Computed values

[r²SCAN] cupric fluoride (Pbca, No. 61): largest atomic magnetic moment = 0.74 Bohr magnetons, magnetisation μ_0M = 0.00 T, FM stabilisation energy against the most favourable competing order = -23 meV per magnetic atom [lab value: CuF2 (P21/c): ordered moment 0.75 μB (for Cu, at 1.9 K, by neutron diffraction, on a powder)]